Simulation summary

## H2IKSe in Pmma, #51
r2SCAN+rVV10 results
effective mass of holes in the c direction: 0.64 mₑ
effective mass of holes in the b direction: 1.3 mₑ
hole effective mass along the a axis: 9.9 mₑ

## C2RhSTi4 in P-6m2, #187
r²SCAN results
ε1 at 633 nm: 5.1
imaginary permittivity ε″ at 633 nm: 18

## InS6Ta2 in P-3m1, #164
r²SCAN results
unscreened free-electron (Drude) plasma energy: 1.44 eV
smallest eigenvalue of the unscreened plasma frequency tensor: 1.20 eV
lowest-energy plasmon: 19.95 eV
solar absorptance at zero transmittance: 64 %
daylight transmittance of a 10 nm film: 38 %
width of the energy range where the principal components of Re ε differ in sign: 0.00 eV

## CaI2N2Sr3 in Cm, #8
r2SCAN+rVV10 shifted to the HSE06 gap results
direct absorption onset at α = 1 μm⁻¹: 3.02 eV
calculated excess of the optical onset over the energy gap: 0.05 eV
direct absorption onset at α = 10 μm⁻¹: 3.64 eV
α_direct at λ = 589 nm: 0.00 per μm
ideal solar cell efficiency η (thickness L = 0.5 μm, direct absorption): 4.3 %

## F6HfLiTl in P-31c, #163
r²SCAN results
heat of formation: -3.41 eV atom⁻¹

## Pd2Cu9Au in P4/mmm
r²SCAN results
mean interband ε″ (800–2500 nm): 34

## AgCuIn2S8Sn2 in Imm2, #44
r²SCAN results
elastic modulus c44: 37.5 GPa
elastic modulus c55: 42.7 GPa
elastic modulus c66: 16.7 GPa

## Br8HgTl2 in C2/m, #12
r2SCAN+rVV10 results
energy offset between the first and second valence bands: 0.00 eV

## Mn3O4 (manganese(II,III) oxide) in I4_1/a, #88
r2SCAN+U results
maximum integrated spin magnetization within an atomic sphere: 4.04 μ_B
relative energy of the lowest-lying non-altermagnetic spin structure (lowest altermagnet taken as zero): -3.5 meV per magnetic atom
experiment: Mn3O4 (I41/amd): ordered moment 4.65 μB (for Mn, the largest, on the Mn²⁺ site, at 4.2 K, by neutron diffraction)

## RbGe3P3 in Pmc21
r2SCAN+rVV10 results
conduction-band effective mass: 0.49 mₑ

## CoFe3Y2 in R-3m, #166
r²SCAN results
Y 4d partial density of states at the Fermi level per eV per Y atom: 0.21
Fe 3d partial density of states at the Fermi level per eV per Fe atom: 0.25
Co 3d partial density of states at the Fermi level per eV per Co atom: 0.12

## CaNiZn11 in C2/m, #12
r²SCAN results
width of the energy range where the principal components of Re ε differ in sign: 0.00 eV
mean interband ε″ (800–2500 nm): 53

## Au2Ca4Pt in R-3m, #166
r²SCAN results
calculated Eg: 0.00 eV

## BiS2Zr in C2/c, #15
r²SCAN results
number of 6s electrons per bismuth atom in filled states: 1.9
band center ε_6s − EF of occupied Bi states: -10.99 eV
number of 6p electrons per bismuth atom in filled states: 2.8
band center ε_6p − EF of occupied Bi states: -2.87 eV
number of 4d electrons per zirconium atom in filled states: 2.8
number of 3p electrons per sulfur atom in filled states: 4.6

## Rh5Sc3 in Cmmm, #65
r²SCAN results
compression modulus: 169 GPa

## Cu2In5La4 in P2/m, #10
r²SCAN results
imaginary dielectric function ε2 (interband only) at 3 eV: 11
imaginary dielectric function ε2 (interband only) at 5 eV: 6.4